DFT-PBEsol gives the (111) face of Cu3Au-type PtNi3 (10.6 Å thin film) (remark: doubtful) an electronic density of states near the Fermi level (within about 0.2 eV) of 1.741 states/eV per atom.
PBE0@PBE gives InGa3Al2N6 in P3m1 a calculated largest energy gap near the Fermi level of 2.985 eV and a calculated gap between the highest occupied and lowest unoccupied levels of 2.985 eV.
PW91 gives the (001) face of B1 PbTe (16.1 Å thin film) a calculated energy band gap of 0.86 eV. In the lab, bulk PbTe (Fm-3m) shows a band gap of 0.3 eV (298 K).
DFT (LDA) predicts that the (11-20) face of TiS in P-6m2 (4.9 Å thin film) has a calculated energy band gap of 0.00 eV.
DFT-PBE gives the (100) face of YNi2B2C in I4/mmm (3.5 Å thin film) (remark: doubtful: it includes the strain energy of another functional's geometry) an E_surf of 2.29 J/m2.
PET-MAD-S 1.6 (machine-learned potential) gives an Al atom occupying a Sn lattice site in SnGe2SiO8 in C2/m (1 out of 4) a substitutional energy of -2.79 eV.
rev-vdW-DF2 gives a La atom occupying a Zr lattice site in Zr2TiSe6 in C2/m (1 out of 6) a substitutional energy of 0.35 eV.
GFN1-xTB (tight binding) gives SnGe2Si2 in R3m a B_0 of 66 GPa.
DFT-PBE gives the (001) face of FeCo3 in P2/m (8.1 Å thin film) a net magnetic moment μ of 1.88 μB/atom.
DFT-PBE predicts that a Cl atom occupying a N lattice site (site 2 of 2) in Ti4CN3 in Pmmm (x_Cl = 16.7%) has an electronic density of states near the Fermi level (within about 0.4 eV) of 0.451 states/eV per atom.
SevenNet-0 (machine-learned potential) gives Cs2LiAgCl4 in P4mm (remark: doubtful: the cell and its end members may not have kept one structure) an enthalpy of mixing ΔH_mix from the P4/nmm end members CsAgCl2 and CsLiCl2 of -1.989 meV/atom.
PBE0@PBE gives SnGe3S4 in Pm a calculated energy band gap of 1.99 eV. As measured, Ge0.75Sn0.25S (Pnma) has a band gap of 1.4 eV (nanostructure, diffuse reflectance).